Calculated properties

1. hcp Ag (space group P63/mmc, #194): PET-OMAD-S (machine-learned potential) frequency of the lowest Γ-point optical mode (negative values denote imaginary frequencies) 76.78 cm^-1
2. CuLaO3 (space group R-3c, #167): PET-OMAD-S (machine-learned potential) frequency of the lowest Γ-point optical mode (negative values denote imaginary frequencies) 90.78 cm^-1
3. Ca2CdO3 (space group Immm, #71): WC mean atomic volume 14 Å³/atom
4. LaAuGa6 (space group P4/mmm), at 5 GPa: r2SCAN meta-GGA mean atomic volume 19 Å³/atom
5. Sr2AgO2I (space group R-3m): PET-MAD-S 1.6 (machine-learned potential) C44 15.41 GPa, νH 0.324, polycrystalline P-wave velocity 3.942 km s⁻¹, polycrystalline shear wave velocity 2.010 km s⁻¹, θD from elastic constants 230.1 K
6. Na2O6TeTi (space group R3, #146), -0.8% (0001) biaxial strain: HSE06 hybrid DFT (remark: without LO-TO splitting) highest Γ-point phonon frequency 731 cm^-1
7. D022 Ni3V, +0.8% [001] uniaxial strain: r2SCAN meta-GGA mean atomic volume 11 Å³/atom [lab value: unstrained Ni3V (I4/mmm): volume = 11.14 Å³/atom (diffraction)]
8. InNiPd (space group P4/nmm, #129), with the lattice vectors of PdNiGe: HSE06 hybrid DFT density of states within about 0.2 eV of the Fermi energy 0.404 states/eV per atom
9. N4Zr3 (space group R-3m, #166), -0.8% (0001) biaxial strain: DD-RSH-CAM theoretical band gap 1.9 eV [lab value: unstrained N4Zr3 (phase not stated): band gap = 2.2 eV (approximate value)]
10. BaGe2PdSi (space group Fmm2, #42): TPSS theoretical band gap 0.0 eV
11. Ir5PZr (space group P4/mmm, #123): WC mean atomic volume 15 Å³/atom
12. FeB-type MnB (space group Pnma), -2% biaxial strain in the (100) plane: r2SCAN meta-GGA longest Mn–X distance (X = first-shell neighbor) 2.216 Å, out-of-plane strain ε⊥ for the (100) orientation 1.676 %